First-principles data

DFT (PBEsol) run on ordered Cd0.5Hg0.5S (P3m1), biaxially strained by +0.75% in the (0001) plane (remark: without LO-TO splitting) finished: highest phonon wavenumber at q = 0 (without LO–TO splitting) = 287 cm⁻¹
PET-OMat-S (machine-learned potential) run on CdHgZnTe3 (Cc) finished: compression modulus = 36 GPa
DFT (PBE) run on ordered Mg0.75Hg0.25O (Cmmm), biaxially strained by -0.75% in the (100) plane finished: wavenumber of the lowest-lying optical phonon at the Brillouin zone centre (negative if imaginary) = 91.05 cm⁻¹
PBE+D3(BJ) run on TiS2 (P-3m1) finished: average volume per atom = 17.9 Å³/atom; vs experiment: volume 18.96 Å³/atom (diffraction)
DFT (PBEsol) run on KYO2 (R-3m) finished: mass density = 4.219 g/cc, nearest-neighbor distance averaged over all atoms = 2.411 angstrom, lattice parameter a = 3.437 angstrom, unit-cell parameter c = 18.46 angstrom, average distance from the Y site to its 6 nearest neighbors = 2.292 angstrom; vs experiment: a = 3.47, c = 18.6 Å (α-NaFeO2 type)
rSCAN run on Cd2HgF6 (P-3m1) finished: hole eff. mass (directional harmonic avg.) = 2.904 m_0
DFT (PBE) run on GeS, sheet finished: average in-plane Young's modulus Y_2D = 18.18 N/m
PBE0@PBE run on SnPtS4 (P2/m), +1% (100) biaxial strain, out-of-plane dimension fixed finished: calculated VBM–CBM gap = 1.90 eV
PBE+D3(BJ) run on As2S3, sheet, +2% uniaxial strain in its plane, at right angles to a shortest lattice vector finished: VBM depth below vacuum = 5.61 eV
HSE06 hybrid DFT run on ScTeCl, two-dimensional crystal, constrained to the GaTeCl lattice finished: VBM depth below vacuum = 7.73 eV
WC run on Pt4AuCuSn2 (Amm2) finished: electronic density of states near the Fermi level (within about 0.2 eV) = 0.361 states/eV per atom
r2SCAN meta-GGA run on PbSnTe2 (Pmma), +1% biaxial strain in the (001) plane finished: average volume per atom = 34.5 Å³/atom
DFT (PBE) run on MnRuSn4 (I422) finished: electronic density of states near the Fermi level (within about 0.2 eV) = 0.522 states/eV per atom, spin polarisation near the Fermi level = -23.54 %, maximum atom-resolved spin moment = 2.898 μB
SevenNet-l3i5 (machine-learned potential) run on Ag3AsS3 (R3c), -1.5% [0001] uniaxial strain (remark: doubtful: it relaxed to a cell whose proportions differ from the given one's by over 8%) finished: strain energy = 0.084 meV/atom, stress along the uniaxial loading direction (positive for tension) = -0.073 GPa
DFT (PBEsol) run on BaPbHf2O6 (P4/mmm) finished: lattice parameter a = 4.127 angstrom, unit-cell parameter c = 8.251 angstrom, mass density = 9.422 g/cc, nearest-neighbor distance averaged over all atoms = 2.230 angstrom, shortest bond length from Hf to its first coordination sphere = 2.045 angstrom, longest Hf bond length in the first coordination shell = 2.081 angstrom
PBE+U run on Ca4Cr6MoO16 (Fmm2) finished: total magnetic moment per atom = 0.00 Bohr magnetons per atom
DFT (PBE) run on GeSi3C3Sn (Pm), -0.75% [001] uniaxial strain finished: average volume per atom = 14.3 Å³/atom
WC run on PdCoOSe (R3m), +0.75% [0001] uniaxial strain finished: electronic density of states near the Fermi level (within about 0.2 eV) = 0.701 states/eV per atom, Fermi velocity averaged over the Fermi surface = 2.007 10⁵ m/s
SevenNet-0 (machine-learned potential) run on α-HScO2 (Pnma) finished: Voigt–Reuss–Hill shear modulus = 53.51 GPa, E_Hill = 135.2 GPa, Poisson's ratio (Hill) = 0.263, polycrystalline P-wave velocity = 7.208 km/s, isotropic aggregate V_S = 4.087 km/s, Debye temperature derived from elastic moduli = 625.8 K
DFT (PBEsol) run on CuCrTe2 (P-4m2), +1% [100] uniaxial strain finished: unit-cell parameter c = 5.794 angstrom, mass density = 5.901 g/cc, nearest-neighbor distance averaged over all atoms = 2.557 angstrom, shortest bond length from Cr to its first coordination sphere = 2.593 angstrom, longest Cr bond length in the first coordination shell = 2.594 angstrom, strain averaged over the two transverse directions = -0.412 %
PBE+D3 run on TlSe (P6_3/mmc), biaxially strained by -0.5% in the (0001) plane finished: electronic density of states near the Fermi level (within about 0.2 eV) = 0.519 states/eV per atom, Fermi velocity averaged over the Fermi surface = 5.534 10⁵ m/s
PET-MAD-S 1.6 (machine-learned potential) run on Ga6P5As (P-4m2), +0.5% [100] uniaxial strain finished: strain energy = 0.171 meV/atom, stress along the uniaxial loading direction (positive for tension) = 0.572 GPa
DFT (PBE) run on Ce2Al2GeSi (Imm2), -1% uniaxial strain along [001] finished: electronic density of states near the Fermi level (within about 0.2 eV) = 2.238 states/eV per atom, spin polarisation near the Fermi level = 79.00 %, maximum atom-resolved spin moment = 0.714 μB, strain energy = 0.918 meV/atom, stress along the uniaxial loading direction (positive for tension) = -1.288 GPa
DFT (PBEsol) run on CuVSSe (Pmm2), biaxially strained by -1% in the (001) plane finished: electronic density of states near the Fermi level (within about 0.2 eV) = 0.423 states/eV per atom, Fermi velocity averaged over the Fermi surface = 2.513 10⁵ m/s, spin polarisation near the Fermi level = 99.70 %, maximum atom-resolved spin moment = 1.810 μB, strain energy = 0.925 meV/atom, average in-plane stress (tensile positive) = -0.704 GPa
MS2 run on NaMnH3 (Pm-3m), biaxially strained by -0.75% in the (111) plane (remark: not the ground state) finished: calculated VBM–CBM gap = 1.13 eV
DFT (PBE) run on MgMn2O4 (Fddd) finished: m_e* = 1.06 m_0
DFT-LDA run on HfV (R-3m) finished: density of states at the Fermi level = 1.904 states/eV per atom, Fermi velocity averaged over the Fermi surface = 3.541 10⁵ m/s
DFT (PBEsol) run on Hg2ZnTe3 (C2), biaxially strained by -1% in the (100) plane finished: wavenumber of the lowest-lying optical phonon at the Brillouin zone centre (negative if imaginary) = 28.62 cm⁻¹
DFT (PBEsol) run on Li3PO4 (I4/mmm) (remark: without LO-TO splitting) finished: highest phonon wavenumber at q = 0 (without LO–TO splitting) = 976 cm⁻¹; vs experiment: Li3PO4 (Pnma): highest zone-centre phonon 1153 cm⁻¹ (powder, infrared absorption)
PET-MAD-S 1.6 (machine-learned potential) run on ordered Mg0.5Zn0.5O (P3m1) finished: average volume per atom = 11.8 Å³/atom
r2SCAN meta-GGA run on In3GaPSb3 (Amm2) finished: ΔE_f = -0.25 eV per atom
PET-OMat-S (machine-learned potential) run on Cu2NiSn (Pm), +1.5% shear strain between [001] and [010] finished: strain energy = 0.501 meV/atom, shear stress = 0.760 GPa